Calculated properties

hexagonal TiB2(10-11) slab, B termination above Ti
functional: DFT (r2SCAN)
E_vac − EF: 4.52 eV
experiment: TiB2 (P6/mmm): work function 4.1 eV (298 K)

orthorhombic BaSi2O5
functional: DFT (r2SCAN)
volume: 15.1 Å³/atom
experiment: volume 15.05 Å³/atom (diffraction)

LaSe2 (space group No. 14), La-site vacancy
functional: hybrid DFT (HSE06)
remark: further charges may be stable
transition level ε(0/−1) measured from the VBM: 0.00 eV
transition level ε(0/−1) measured down from the CBM: 0.68 eV
transition level ε(−1/−2) measured from the VBM: 0.03 eV
transition level ε(−1/−2) measured down from the CBM: 0.65 eV
transition level ε(−2/−3) measured from the VBM: 0.06 eV
transition level ε(−2/−3) measured down from the CBM: 0.62 eV

Bi3SbS6 (space group No. 11)
functional: r²SCAN+rVV10
formation energy from the elements: -0.39 eV/atom

Nb2CBi2 (space group No. 166)
functional: r²SCAN+rVV10
E_exfol: 25.7 meV/Å^2
E_exfol/atom: 49 meV atom⁻¹
interlayer binding energy for an energetically more favourable stacking: 28.3 meV/Å^2
monolayer density of states at the Fermi level: 0.48 per eV per atom
work function W of the 2D sheet: 4.15 eV

K3NbSe4 (space group No. 62), F-on-Se substitution, Wyckoff 8d, x = 0.17, y = 0.57, z = 0.95
functional: r²SCAN+rVV10 with HSE06 band edges
remark: further charges may be stable
full width at half maximum of the emission band at 300 K for hole capture at charge 0: 0.39 eV

cubic SrMn7O12
functional: DFT (r2SCAN)
net magnetic moment μ: 1.35 μ_B/atom

Ca2V2O7 (space group No. 12), N-on-O substitution, 2c site (0, 0, 0.5), most favorable growth conditions for this defect
functional: r²SCAN with HSE06 band edges
ΔEf(q = +3) with the Fermi energy at the VBM: -2.55 eV
ΔEf(q = +2) with the Fermi energy at the VBM: -1.73 eV
ΔEf(q = -1) with the Fermi energy at the VBM: 5.00 eV

Cu3O2(AsF6) (space group C2/m), (100) surface, ending in 2 F over F and, on the other side, ending in O over 2 Cu
functional: r²SCAN+rVV10
average surface formation energy: 0.63 J m-2
mean tensile surface stress averaged over in-plane directions: 0.2 N/m

pyrite-type SiP2 (space group Pa-3), neutral P vacancy, P-rich
functional: DFT (r2SCAN)
formation energy E_f: 1.69 eV

SmRhZn(210) slab (space group No. 62), Rh termination above Sm
functional: DFT (r2SCAN)
E_vac − EF: 3.55 eV

Y5Ir2O12(001) slab (space group No. 12), a half-occupied layer of Ir termination above 2 O
functional: DFT (r2SCAN)
m_loc of the uppermost Ir sites: 1.12 μ_B

SrAu2Ga2(001) slab (space group No. 129), Ga termination above 2 Au and, on the other side, Sr termination above Au
functional: DFT (r2SCAN)
average surface formation energy: 0.96 J m-2
mean tensile surface stress averaged over in-plane directions: -0.1 N/m

Ni(OH)2 (space group P-3m1), (01-13) surface, ending in 0.5 H (out of NiH2) over half a plane of O, Ni0.5H0.5 (out of NiH2), half a plane of O, half a plane of O, Ni0.5H1.5 (out of NiH2), half a plane of O, O, NiH1.5 (out of NiH2) and O, from the bulk band edges
functional: r²SCAN+U+rVV10
ionization energy: 4.37 eV

MgCd2S3 (space group No. 44), interstitial H, at the chemical potential limit most favorable to the defect
functional: r²SCAN with HSE06 band edges
ΔEf(q = +1) with the Fermi energy at the VBM: 0.00 eV
ΔEf(q = -1) with the Fermi energy at the VBM: 4.38 eV

Ni3CdN(111) slab (space group No. 221), a half-occupied layer of N termination above Ni3Cd
functional: DFT (r2SCAN)
E_vac − EF: 4.93 eV